Q: What does r2SCAN+SOC give for a neutral Mo vacancy defect (site 2 of 4) in Mo₄C₃ (R3m) (28-atom cell) (remark: doubtful: the average over energy may be far from the value at the Fermi level itself, and can even change the other way)?
A: The average DOS within approximately ±0.4 eV of the Fermi level is 0.447 states/eV per atom.

Task: estimate the DFT-r2SCAN result for a neutral native K interstitial in KNaTeBr₆ (P312) (27-atom cell, from the pure elements).
Answer: formation enthalpy -2.04 eV

Q: What does r2SCAN+D3(BJ) give for Ta replacing Sn in 2H-tin disulfide (1 in 9)?
A: The unit cell dimension a is 3.657 angstrom, the c-axis lattice parameter is 5.915 angstrom, the average of the 6 shortest interatomic distances from the doping site is 2.482 angstrom and the ΔV/V (per-atom volumes) is -0.465 %.

Q: What does vdW-DF2 give for RbCrCl₃ (C2/c) (remark: not the ground state)?
A: The maximum local spin moment is 3.834 μB.

Q: What does DFT-r2SCAN give for the (010) surface of GeSi5 (P21/m) (7.7 Å film, hydrogen-capped)?
A: The calculated minimum direct band gap is 1.438 eV.

Q: What does r2SCAN+D3(BJ) give for NbSnS₂Se₂ (P-3m1)?
A: The average DOS within approximately ±0.4 eV of the Fermi level is 0.301 states/eV per atom.

Q: What does DFT-r2SCAN give for AuCr₄GaS₈ (F-43m) (remark: not the ground state)?
A: The unit cell dimension a is 10.08 angstrom.

Task: estimate the r2SCAN+SOC result for neutral interstitial H in ordered Zr₀.₅Ti₀.₅TaSi₄ (Amm2) (36-atom cell, from the pure elements) (remark: doubtful: it includes the strain energy of another functional's geometry).
Answer: formation enthalpy 1.26 eV

Task: estimate the r2SCAN+rVV10 result for a (10-11)-oriented surface of W₆Ni₇ (R-3m) (12.1 Å film).
Answer: average DOS within approximately ±0.2 eV of the Fermi level 1.083 states/eV per atom

Task: estimate the DFT-HSE06 result for W2C (P-31m) (remark: doubtful: it includes the strain energy of another functional's geometry).
Answer: ΔHf -0.01 eV/atom
As measured, W2C (hexagonal) has a formation enthalpy of -26.4 kJ/mol (298 K).

Q: What does DFT-HSE06 give for the (001) surface of Fe3N2 (Pnma) (22.0 Å film)?
A: The work function φ is 4.37 eV.

Q: What does DFT-HSE06 give for Ge replacing As (site 1 of 2) in Al₃PAs₂ (P6₃mc) (1 in 16) (remark: doubtful: it includes the strain energy of another functional's geometry)?
A: The energy of substitution is 2.29 eV.

Task: estimate the DFT-r2SCAN result for Ba₂V₂O₇ (barium pyrovanadate) (C2/m).
Answer: calculated energy gap 3.71 eV
Experiment gives Ba2V2O7 (P-1) a band gap of 3.09 eV (powder, UV-visible absorption edge).

Q: What does DFT-PBEsol give for the (11-20) surface of HfNi2As2 (P-3m1) (3.9 Å film)?
A: The work function φ is 4.65 eV.

Task: estimate the DFT-PBEsol result for neutral interstitial N in Ba₃Pd₄Au₄ (I-42m) (33-atom cell) (remark: doubtful: the average over energy may be far from the value at the Fermi level itself, and can even change the other way).
Answer: average DOS within approximately ±0.4 eV of the Fermi level 0.277 states/eV per atom

Task: estimate the DFT-r2SCAN result for VB3 (C2/m).
Answer: θD from the mean sound velocity 1242 K

Q: What does DFT-r2SCAN give for neutral antisite Hf on the Ti sublattice (site 2 of 2) in ordered Hf₀.₂₅Ti₀.₇₅MoC₂ (P2/m) (32-atom cell, from the pure elements)?
A: The formation enthalpy is 0.16 eV.

Task: estimate the DFT-r2SCAN result for Na₃Cu₃P₂S₈ (P1).
Answer: ΔHf -0.70 eV/atom

Q: What does DFT-PBEsol give for a neutral Sr vacancy defect in ordered Sr₀.₅Ca₀.₅Ag (Pmma) (32-atom cell)?
A: The average DOS within approximately ±0.4 eV of the Fermi level is 0.550 states/eV per atom.

Q: What does CAM-B3LYP give for Ba₂LaRuO₆ (P-1) (remark: not the ground state)?
A: The calculated width of the largest electronic gap close to EF is 5.377 eV, the calculated ε(lowest unoccupied) − ε(highest occupied) is 5.377 eV and the maximum local spin moment is 1.929 μB.
In the lab, it shows an ordered moment of 1.96 μB (powder, for Ru, neutron diffraction).

Q: What does DFT-r2SCAN give for ordered Sn₀.₁Si₀.₄Ge₀.₅ (Imm2)?
A: The calculated width of the largest electronic gap close to EF is 0.476 eV and the calculated ε(lowest unoccupied) − ε(highest occupied) is 0.476 eV.

Q: What does DFT (LDA) give for a (1 1 0)-oriented surface of MgAgSn (I4/mmm) (6.8 Å film) (remark: doubtful: it includes the strain energy of another functional's geometry)?
A: The surface energy σ is 0.95 J m-2.

Task: estimate the DFT-r2SCAN result for a (1 0 0)-oriented surface of RuPdGeSi (Pmn2₁) (9.4 Å film).
Answer: work function φ 4.66 eV

Task: estimate the SevenNet-0 (machine-learned potential) result for a neutral B interstitial in SrAu4Sb (F-43m) (24-atom cell, from the pure elements).
Answer: formation enthalpy 0.96 eV

Task: estimate the PBEsol+D3(BJ) result for ordered Al₀.₇₅In₀.₂₅Se (Cm) (remark: doubtful: it includes the strain energy of another functional's geometry).
Answer: formation energy referenced to the P63/mmc phases of InSe and AlSe 3.903 meV per atom

Task: estimate the optB88-vdW result for a neutral native Ir interstitial in Y₄Ir₇Ge₆ (Im-3m) (34-atom cell, from the pure elements) (remark: doubtful: it includes the strain energy of another functional's geometry).
Answer: formation enthalpy 4.79 eV

Task: estimate the r2SCAN+SOC result for Ge replacing As in Sn₂AsTe (R3m) (1 in 7) (remark: doubtful: it includes the strain energy of another functional's geometry).
Answer: energy of substitution 0.65 eV

Q: What does DFT-PBEsol give for a (1 1 0)-oriented surface of YHfIr₂ (P4/mmm) (9.1 Å film)?
A: The average DOS within approximately ±0.2 eV of the Fermi level is 0.608 states/eV per atom.

Q: What does DFT-PBEsol give for CsCl-type CoSi (Pm-3m)?
A: The unit cell dimension a is 2.755 angstrom.

Task: estimate the DFT-r2SCAN result for the (100) surface of tetragonal CsAuBr3 perovskite (I4/mmm) (15.3 Å film).
Answer: surface energy σ 0.14 J m-2

Task: estimate the DFT-PBEsol result for Co₄Pd (R-3m).
Answer: ΔHf 0.09 eV/atom

Task: estimate the DFT-PBEsol result for Li₃LaAu₄ (C2/m).
Answer: unit cell dimension a 7.750 angstrom, length of lattice vector b 4.452 angstrom, c-axis lattice parameter 8.895 angstrom, mass density 10.72 g/cm^3, average distance from each atom to its closest neighbor 2.681 angstrom and mean interatomic distance between gold and its 10 nearest neighbouring atoms 2.853 angstrom